Calculated properties

1. SnSi3C2Ge2 [Pm], at 10 GPa: DFT-r2SCAN first-shell C bond distance (max.) 1.929 angstrom, relative volume change -7.548 %
2. rhombohedral ordered Sn0.25Ge0.75Te [#166]: DFT-PBEsol average volume per atom 27.0 Å³/atom
3. SnGeSb2Te5 [Cm], -1% uniaxial strain along [001]: DFT (LDA) average volume per atom 30.6 Å³/atom
4. orthorhombic Bi2O3 (bismuth oxide) [#43]: DFT-PBE calculated lowest direct bandgap 2.389 eV [expt.: Bi2O3 (β, tetragonal, P-421c): band gap = 2.58 eV]
5. In5GaP5Sb [P3m1], on the lattice of In5GaAs5Sb: DFT-PBEsol G_VRH 28.29 GPa, Young's modulus (Voigt–Reuss–Hill average) 68.67 GPa, C11 78.97 GPa, C12 22.82 GPa, C13 15.05 GPa, C33 96.04 GPa
6. orthorhombic AlP3N4 [#25]: DFT (LDA) (remark: without LO-TO splitting) ω_max(Γ) 950 cm^-1
7. Zn2SSe [P-4m2]: HSE06@PBE calculated lowest direct bandgap 2.741 eV
8. monoclinic WNbS2Se2 [#6]: GFN1-xTB (tight binding) electronic DOS in a window of about ±0.4 eV centered on the Fermi energy 0.524 states/eV per atom
9. hexagonal V3In3N8 [#174], -2.4% equibiaxial strain in (0001), other strain components zero: DFT-PBE average nearest-neighbour interatomic distance 1.846 angstrom, shortest bond length from V to its first coordination sphere 1.723 angstrom, first-shell V bond distance (max.) 1.862 angstrom
10. MgCl2 (magnesium chloride), 2D slab: DFT-HSE06 valence band maximum below the vacuum level 9.20 eV
11. Zr7NbN8 [C2/m]: SevenNet-l3i5 (machine-learned potential) lowest Γ-point phonon frequency excluding acoustic modes (imaginary reported as negative) 77.37 cm^-1
12. rhombohedral Pb2Pt3TeS [#160], +1.5% equibiaxial strain in (0001), other strain components zero: DFT-PBE strain energy 2.508 meV per atom, mean biaxial stress (tension positive) 1.186 GPa
13. WC-type niobium nitride: DFT-PBE ρ 8.111 g/cm³, average nearest-neighbour interatomic distance 2.236 angstrom, unit cell dimension a 2.961 angstrom, unit-cell parameter c 2.882 angstrom, average Nb-site bond length (6 nearest neighbors) 2.236 angstrom [expt.: a = 2.95, c = 2.772 Å (WC type, N-deficient, NbN0.80-NbN0.90); NbN (cubic, Fm-3m): density = 8.47 g/cm³ (298 K)]
14. tetragonal Ag2MgSiTe4 [#82]: DFT-PBEsol average volume per atom 30.4 Å³/atom
15. HfNi2Si2 [I4/mmm], +2% uniaxial strain along [001], other dimensions held: MACE-MPA-0 (machine-learned potential) strain energy 4.181 meV per atom, uniaxial normal stress (compression negative) 4.793 GPa
16. Pb2HfTiO6 [I4mm]: DFT-PBEsol lowest Γ-point phonon frequency excluding acoustic modes (imaginary reported as negative) -31.15 cm^-1
17. orthorhombic vanadium pentoxide [#59], +1% equibiaxial strain in (100), other strain components zero: DFT-PBEsol (remark: doubtful) effective mass of electrons 2.71 mₑ
18. monoclinic ordered Al0.25Ga0.75Te0.375Se0.375S0.25 [#6], under 6 GPa: MACE-MPA-0+D3(BJ) (machine-learned potential) average volume per atom 22.4 Å³/atom
19. simple cubic germanium: PW91 electronic DOS in a window of about ±0.4 eV centered on the Fermi energy 0.487 states/eV per atom
20. rhombohedral TiRu2CaO6 [#155]: DFT-PBE formation enthalpy -1.72 eV atom⁻¹
21. MnSnS3 [R3]: MACE-MPA-0 (machine-learned potential) lowest Γ-point phonon frequency excluding acoustic modes (imaginary reported as negative) 48.49 cm^-1
22. monoclinic BiSbS3 [#5], (100)-plane biaxial strain: +3.6%: CHGNet 0.3.0 (machine-learned potential) (remark: doubtful: it relaxed to a cell whose proportions differ from the given one's by over 8%) average volume per atom 26.8 Å³/atom
23. alpha-tungsten trioxide [#130]: DFT-PBE average volume per atom 14.2 Å³/atom [expt.: volume = 13.74 Å³/atom (diffraction)]
24. monoclinic ordered Si0.125Ge0.875 [#8], under 1 GPa: PBE+rVV10L electronic DOS in a window of about ±0.2 eV centered on the Fermi energy 0.026 states/eV per atom
25. trigonal ordered InTe0.25Se0.375S0.375 [#156], uniaxial strain ε = -0.8% along [1-100]: PET-MAD-S 1.6+D3(BJ) (machine-learned potential) strain energy 0.336 meV per atom, uniaxial normal stress (compression negative) -0.454 GPa
26. Hf5TiN6 [P4/mmm], +2% uniaxial strain along [100]: PET-OMAD-S (machine-learned potential) strain energy 4.639 meV per atom, uniaxial normal stress (compression negative) 6.663 GPa
27. rhombohedral CrTiCN [#160], fixed TiWCN cell: DFT-r2SCAN average nearest-neighbour interatomic distance 2.110 angstrom, average Cr-site bond length (6 nearest neighbors) 2.161 angstrom
28. hexagonal AlLuSc2O6 [#187], uniaxial ε_[0001] = +3%, ε⊥ = 0: DFT-PBEsol (remark: doubtful) hole effective mass (harmonic mean over directions) 1.058 mₑ
29. Sc2GaBiO6 [Cm]: SevenNet-0 (machine-learned potential) formation enthalpy -2.48 eV atom⁻¹
30. orthorhombic Ni7Pt2Fe2Mn [#47]: DFT (LDA) (remark: doubtful: it includes the strain energy of another functional's geometry) formation enthalpy -0.06 eV atom⁻¹
31. tetragonal WSe3 (tungsten triselenide) [#113]: revPBE calculated lowest direct bandgap 0.811 eV
32. δ-tungsten carbide, (0001)-plane biaxial strain: +3%: PET-OMAD-S (machine-learned potential) strain energy 40.58 meV per atom, mean biaxial stress (tension positive) 20.11 GPa